PET-OMAD-S (machine-learned potential) run on Sn (Imma), -4.5% biaxial strain in the (001) plane (remark: doubtful) finished: average volume per atom = 25.3 Å^3/atom; vs experiment: unstrained Sn (I41/amd): volume 27.06 Å³/atom (298 K, diffraction)
PET-OMAD-S (machine-learned potential) run on RhHfGe (P6̄2m) finished: average volume per atom = 16.0 Å^3/atom